First-principles data

compound, space group, case, method, atomic volume [Å³ per atom], measured
CuAlSnSe4, I-4, under biaxial strain of -1% in the (001) plane, LAK, 26.1, -
LuIr, P63/mmc, uniaxial [0001] strain of +1.2%, HSE06 hybrid DFT, 21.5, unstrained LuIr (Pm-3m): volume 18.50 Å³/atom (diffraction)